Task: estimate the LAK result for BiCu$_{2}$ (P6$_{3}$/mmc).
Answer: computed band gap 0.00 eV

Task: estimate the LDA result for ZnIrFeTi (F$\bar{4}$3m) (spin-parallel state).
Answer: computed band gap 0.00 eV

Task: estimate the TASK result for PbCuSc (P$\bar{6}$2m) (under biaxial strain of -0.8% in the (10$\bar{1}$0) plane).
Answer: computed band gap 0.00 eV

Q: What does WC give for alpha-TeO$_{2}$ (P4$_{1}$2$_{1}$2)?
A: The computed band gap is 2.91 eV.
When it is measured, the optical gap is 3.75 eV (α).

Q: What does r2SCAN+D3(BJ) give for Zr$_{2}$HfS$_{2}$Te$_{4}$ (Cm) (+2.4% (001) biaxial strain, out-of-plane dimension fixed)?
A: The computed band gap is 0.22 eV.

Q: What does r2SCAN+rVV10 give for α-WLa$_{2}$O$_{6}$ (under biaxial strain of -1.5% in the (001) plane)?
A: The computed band gap is 3.21 eV.

Q: What does r2SCAN give for Fe$_{2}$NiSe$_{4}$ (C2/m) (under biaxial strain of -0.75% in the (001) plane) (remark: doubtful)?
A: The computed band gap is 0.00 eV.

Q: What does LDA give for Pt$_{4}$TaS$_{7}$Se$_{3}$ (P3m1) (+6.75% shear deformation between [1$\bar{1}$00] and [0001])?
A: The computed band gap is 0.00 eV.

Task: estimate the r2SCAN result for Pt$_{2}$V$_{2}$S$_{6}$TeSe (Cm) (constrained to the Nb$_{2}$Pt$_{2}$S$_{6}$TeSe lattice).
Answer: computed band gap 0.00 eV

Q: What does CAM-B3LYP give for GaB2Sb3 (Imm2)?
A: The computed band gap is 3.19 eV.

Q: What does B3LYP give for wolframite-type NbScO$_{4}$?
A: The computed band gap is 5.40 eV.
Experimentally, it has an optical gap of 4.8 eV (from a fit with excitons, not a Tauc plot, at room temperature, by diffuse reflectance, on a powder).

Q: What does SCAN0 give for SiTe (Cmc2$_{1}$) (uniaxial strain ∥ [001]: -0.75%)?
A: The computed band gap is 1.82 eV.
In the lab, unstrained SiTe (amorphous) shows an optical gap of 1.24 eV (mobility edge to mobility edge transition, pump-probe reflectivity).

Task: estimate the HISS result for α-WB (I4$_{1}$/amd).
Answer: computed band gap 0.00 eV
When WB (I41/amd) is measured, the band gap is 0 eV (a metal, no gap).

Q: What does HSE06 give for Cu$_{3}$Sb (Pm$\bar{3}$m)?
A: The computed band gap is 0.00 eV.

Q: What does SCAN give for Li2LaRuO6 (Fm-3m)?
A: The computed band gap is 0.00 eV.

Q: What does r2SCAN give for CaAg2O4 (I41/a)?
A: The computed band gap is 1.29 eV.